DFT results

tetragonal LaRhN in No. 131, element: H by r2SCAN meta-GGA => average binding energy per inserted H atom 0.38 eV
CsRbTe2 in P-6m2 by HSE06 hybrid DFT => computed energy band gap 1.32 eV
orthorhombic NiGeSe in No. 29 by DFT (PBE) => computed energy band gap 0.00 eV
hexagonal BaO<sub>2</sub> (barium dioxide) in No. 194 by r2SCAN meta-GGA => crystallographic density D<sub>x</sub> 4.74 g/cc, decomposition energy (negative if stable) 65 meV per atom, E<sub>coh</sub> per atom 4.57 eV atom⁻¹ [experiment: BaO2 (tetragonal, I4/mmm): density 5.43 g/cm³]
rhombohedral YHfRhAs<sub>2</sub> in No. 160 by r2SCAN meta-GGA => computed energy band gap 0.00 eV
monoclinic CsIrO<sub>4</sub> in No. 15 by HSE06 hybrid DFT => computed direct band gap 1.91 eV
monoclinic Ni<sub>2</sub>Hf<sub>2</sub>Ta<sub>3</sub>O<sub>13</sub> in No. 6 by DFT (PBE) => E<sub>f</sub> -2.55 eV atom⁻¹
orthorhombic InOF (indium oxide fluoride) in No. 70 by DFT (PBE) => magnetic moment 0.00 μB/atom
GdPtZn2 in I4/mmm by r2SCAN meta-GGA => shear modulus 24 GPa, Young's modulus 66 GPa
monoclinic Li<sub>3</sub>CrF<sub>6</sub> in No. 12 by r²SCAN+U => E<sub>f</sub> -3.11 eV atom⁻¹
triclinic BaAl<sub>2</sub>SiTe<sub>6</sub> in No. 1 by HSEsol => volume per atom 32.9 Å^3/atom
orthorhombic Na<sub>2</sub>BaTi<sub>2</sub>Si<sub>4</sub>O<sub>14</sub> in No. 46 by r2SCAN meta-GGA => magnetic moment 0.00 μB/atom
orthorhombic Y<sub>2</sub>Cu<sub>2</sub>O<sub>5</sub> in No. 34 by HSE06 hybrid DFT => E<sub>g</sub>^HSE06 3.58 eV
orthorhombic LaNi<sub>3</sub>Pt<sub>2</sub> in No. 65 by r2SCAN meta-GGA => volume per atom 15.8 Å^3/atom
rhombohedral GdPaO<sub>4</sub> in No. 166 by DFT (PBE) => maximum magnetic moment on an individual atom 6.83 Bohr magnetons, J<sub>s</sub> 0.00 T, energy change from FM to the most stable non-FM ordering -2 meV per magnetic atom
tetragonal TlCuO in No. 139 by r2SCAN meta-GGA => crystallographic density D<sub>x</sub> 8.34 g/cc, E<sub>coh</sub> per atom 3.50 eV atom⁻¹
cobalt(II) chromite spinel by DFT (PBE) => volume per atom 10.4 Å^3/atom [experiment: volume 10.34 Å³/atom (diffraction)]
orthorhombic KAgPo in No. 62 by r²SCAN+rVV10 => computed energy band gap 0.10 eV
orthorhombic LiNiMn<sub>3</sub>F<sub>12</sub> in No. 43 by r²SCAN+U => E<sub>f</sub> -2.70 eV atom⁻¹
CrFe2AlGe2 in Cmmm by r2SCAN meta-GGA => crystallographic density D<sub>x</sub> 6.14 g/cc, decomposition energy (negative if stable) 143 meV per atom, E<sub>coh</sub> per atom 4.00 eV atom⁻¹, electronic DOS g(E<sub>F</sub>) 0.47 per eV per atom
cubic LiCo<sub>3</sub>C in No. 221 by r2SCAN meta-GGA => maximum magnetic moment on an individual atom 1.55 Bohr magnetons, J<sub>s</sub> 1.00 T, absolute value of the spin polarization at E<sub>F</sub> 32 %, energy change from FM to the most stable non-FM ordering 7 meV per magnetic atom
V2Be3Si in Cmcm by r2SCAN meta-GGA => shear modulus 178 GPa, Young's modulus 404 GPa
hexagonal Fr<sub>2</sub>Se<sub>2</sub> in No. 189 by r²SCAN+rVV10 => volume per atom 45.3 Å^3/atom
triclinic NbKr<sub>2</sub>Br<sub>5</sub> in No. 2, spin polarisation off by r²SCAN+rVV10 => crystallographic density D<sub>x</sub> 4.06 g/cc, E<sub>coh</sub> per atom 2.55 eV atom⁻¹
tetragonal CuMnBr<sub>4</sub> in No. 112 by a test of r²SCAN+rVV10's magnetic order (no splitting calculated) => average altermagnetic spin splitting (HSE06) 0.000 eV
FeCoRh2 in Fm-3m by r2SCAN meta-GGA => maximum magnetic moment on an individual atom 3.34 Bohr magnetons, J<sub>s</sub> 1.67 T, absolute value of the spin polarization at E<sub>F</sub> 77 %, energy change from FM to the most stable non-FM ordering 39 meV per magnetic atom
SrLaRu4As4 in P4/mmm by r2SCAN meta-GGA => computed energy band gap 0.00 eV
MgSnP2 in P41212 by HSE06 hybrid DFT => computed energy band gap 1.93 eV
monoclinic Na<sub>2</sub>ZnGeO<sub>4</sub> in No. 7 by the RPA on the volume (on PBEsol's orbitals) => V<sub>RPA</sub> 13.33 Å^3/atom [experiment: volume 13.26 Å³/atom (diffraction)]
rhombohedral Ga<sub>16</sub>O<sub>23</sub> in No. 166 by r2SCAN meta-GGA => E<sub>f</sub> -1.98 eV atom⁻¹
orthorhombic TiCrAl in No. 74 by r2SCAN meta-GGA => volume per atom 15.8 Å^3/atom
Gd6PdZn3 in Immm by r2SCAN meta-GGA => crystallographic density D<sub>x</sub> 8.03 g/cc, decomposition energy (negative if stable) 52 meV per atom, E<sub>coh</sub> per atom 3.60 eV atom⁻¹, electronic DOS g(E<sub>F</sub>) 0.94 per eV per atom